Calculated properties

Crystal; Symmetry; Method; Calculated largest energy gap near the Fermi level [eV]; Calculated HOMO-LUMO energy gap ΔE_HL [eV]; experiment
gamma-GaSe; R3m, no. 160; M08-HX; 3.888; 3.888; band gap 2.0 eV